YInAs4Al2N8 (Cm, No. 8) was studied in PET-MAD-S 1.6 (machine-learned potential) (remark: without LO-TO splitting), where its highest Γ-point phonon frequency equals 815 cm^-1.
Within GFN1-xTB (tight binding), fluorite-type CoSi2 (Fm-3m, No. 225) (remark: without LO-TO splitting) is found to have a highest Γ-point phonon frequency of 336 cm^-1.
Within Stillinger-Weber (force field), a sheet of MoTe2 (strained -1.2% along both in-plane axes) (remark: without LO-TO splitting) is found to have a highest Γ-point phonon frequency of 330 cm^-1.
A sheet of MoSSe (strained -3% along both in-plane axes) was studied in PET-OMat-S (machine-learned potential) (remark: without LO-TO splitting), where its highest Γ-point phonon frequency equals 425 cm^-1.
Within SevenNet-l3i5 (machine-learned potential), Hf4CrCN4 (R3m, No. 160) (remark: without LO-TO splitting) is found to have a highest Γ-point phonon frequency of 566 cm^-1.
nitratine (NaNO3) (R-3c) was studied in GGA-PBEsol (remark: without LO-TO splitting), where its highest Γ-point phonon frequency equals 1412 cm^-1. As measured, NaNO3 (R-3c) has a highest zone-centre phonon of 1384 cm⁻¹ (powder, film, micro-Raman).
wurtzite ZnS (P63mc, No. 186) (+1.2% [11-20]/[1-100] shear strain) was studied in GGA-PBE (remark: without LO-TO splitting), where its highest Γ-point phonon frequency equals 322 cm^-1. In the lab, unstrained ZnS (F-43m) shows a highest zone-centre phonon of 278 cm⁻¹ (at 16 K, by Raman scattering).
Pb7S4Se3 (R-3m) was studied in PET-OMat-S (machine-learned potential) (remark: without LO-TO splitting), where its highest Γ-point phonon frequency equals 215 cm^-1.
Within r²SCAN, GaAl3O6 (R-3, No. 148) (remark: without LO-TO splitting) is found to have a highest Γ-point phonon frequency of 742 cm^-1.
Within GGA-PBE, B1 AlN (remark: without LO-TO splitting) is found to have a highest Γ-point phonon frequency of 436 cm^-1. When AlN (F-43m) is measured, the highest zone-centre phonon is 646 cm⁻¹ (film, infrared spectroscopic ellipsometry).
Cd2ZnS3 (P3m1, No. 156) was studied in Stillinger-Weber (force field) (remark: without LO-TO splitting), where its highest Γ-point phonon frequency equals 443 cm^-1.
VNb2CN2 (P3m1, No. 156) was studied in PET-MAD-S 1.6 (machine-learned potential) (remark: without LO-TO splitting), where its highest Γ-point phonon frequency equals 713 cm^-1.
Ti2HfC3 (I4/mmm, No. 139) was studied in MACE-MPA-0 (machine-learned potential) (remark: without LO-TO splitting), where its highest Γ-point phonon frequency equals 663 cm^-1.
TiSi3O8 (C2/m, No. 12) was studied in GGA-PBE (remark: without LO-TO splitting), where its highest Γ-point phonon frequency equals 862 cm^-1.
cubic Laves phase ScAl2 was studied in GGA-PBE (remark: without LO-TO splitting), where its highest Γ-point phonon frequency equals 473 cm^-1.
Within SevenNet-0 (machine-learned potential), Al4As3Sb (R3m, No. 160) (at 8 gigapascals) (remark: without LO-TO splitting) is found to have a highest Γ-point phonon frequency of 390 cm^-1.
wurtzite InAs (+1% (11-20) biaxial strain) was studied in GFN1-xTB (tight binding) (remark: without LO-TO splitting), where its highest Γ-point phonon frequency equals 229 cm^-1. Experimentally, InAs (P63mc) has a highest zone-centre phonon of 217.2 cm⁻¹ (nanostructure, 78 K, Raman scattering).
A sheet of InGaS2 (strained +1% along both in-plane axes) was studied in MACE-MPA-0 (machine-learned potential) (remark: without LO-TO splitting), where its highest Γ-point phonon frequency equals 293 cm^-1.
Within PET-OMAD-S (machine-learned potential), antifluorite K2O (remark: without LO-TO splitting) is found to have a highest Γ-point phonon frequency of 196 cm^-1.
LiMgPt4 (P-6, No. 174) was studied in MACE-MPA-0 (machine-learned potential) (remark: without LO-TO splitting), where its highest Γ-point phonon frequency equals 350 cm^-1.
Within PET-OMat-S (machine-learned potential), InGaNSb (Pm, No. 6) (remark: without LO-TO splitting) is found to have a highest Γ-point phonon frequency of 658 cm^-1.
BaCaZn2Ge2 (P-6m2) was studied in GGA-PBE (remark: without LO-TO splitting), where its highest Γ-point phonon frequency equals 198 cm^-1.
MoSiC2 (P63mc, No. 186) was studied in LDA (remark: without LO-TO splitting), where its highest Γ-point phonon frequency equals 789 cm^-1.
InAlN2 (P3m1, No. 156) (-2% (0001) biaxial strain) was studied in LDA (remark: without LO-TO splitting), where its highest Γ-point phonon frequency equals 741 cm^-1.
ZrCd3 (Pm-3m) was studied in GGA-PBE (remark: without LO-TO splitting), where its highest Γ-point phonon frequency equals 161 cm^-1.
AlIn (P4/mmm, No. 123) (uniaxially strained by +4.5% along [001]) was studied in GGA-PBE (remark: without LO-TO splitting), where its highest Γ-point phonon frequency equals 188 cm^-1.
Zn2NBr (P3m1, No. 156) was studied in PBE+D3(BJ) (remark: without LO-TO splitting), where its highest Γ-point phonon frequency equals 585 cm^-1.
rutile (TiO2) (-3% (110) biaxial strain) was studied in LDA (remark: without LO-TO splitting), where its highest Γ-point phonon frequency equals 889 cm^-1. When unstrained TiO2 (rutile, P42/mnm) is measured, the highest zone-centre phonon is 826 cm⁻¹ (Raman).
hexagonal MoP was studied in SevenNet-0 (machine-learned potential) (remark: without LO-TO splitting), where its highest Γ-point phonon frequency equals 328 cm^-1. In the lab, it shows a highest zone-centre phonon of 409 cm⁻¹ (single crystal, Raman at room temperature).
HfGeO4 (Cmmm, No. 65) was studied in LDA (remark: without LO-TO splitting), where its highest Γ-point phonon frequency equals 820 cm^-1.
AlCu2InO4 (P-3m1) was studied in MACE-MPA-0 (machine-learned potential) (remark: without LO-TO splitting), where its highest Γ-point phonon frequency equals 711 cm^-1.
ScGaAl4N6 (Cm, No. 8) was studied in PET-OMat-S (machine-learned potential) (remark: without LO-TO splitting), where its highest Γ-point phonon frequency equals 730 cm^-1.